DFT results

We ran HSE06 hybrid DFT on YAuO2 (R-3m, No. 166) (remark: doubtful: two programs disagree under PBEsol) and found that its ⟨d_NN⟩ is 2.084 Å, its length of lattice vector c is 18.07 Å and its average distance from the Au site to its 2 nearest neighbors is 2.019 Å. We ran HSE06 hybrid DFT on L12 FePt3 (-1.6% (001) biaxial strain) (remark: not the ground state) and found that its lowest zone-centre optic mode frequency (negative when imaginary) is 109.0 1/cm. We ran DFT (PBEsol) on tau-MnAl (P4/mmm, No. 123) and found that its V/N is 12.7 Å3/atom. When S (Cmme) is calculated with rVV10 (remark: doubtful: it relaxed to a cell whose proportions differ from the given one's by over 8%), the lowest zone-centre optic mode frequency (negative when imaginary) is 76.65 1/cm. We ran r2SCAN meta-GGA on CuAlSe2 (P42/m) (+0.75% biaxial strain in the (001) plane) and found that its calculated bandgap is 2.78 eV. In experiments on unstrained CuAlSe2 (I-42d), the band gap is 2.61 eV (diffuse reflectance). When Au2AlAsS4 (P1, No. 1) is calculated with DFT (PBEsol), the V/N is 23.1 Å3/atom. We ran SevenNet-0 (machine-learned potential) on TiAuAl2 (P4/mmm, No. 123) and found that its V/N is 16.2 Å3/atom. We ran DFT (PBEsol) on BaCdTe2 (I-4m2, No. 119) and found that its elastic Debye temperature θ_D is 166.9 K.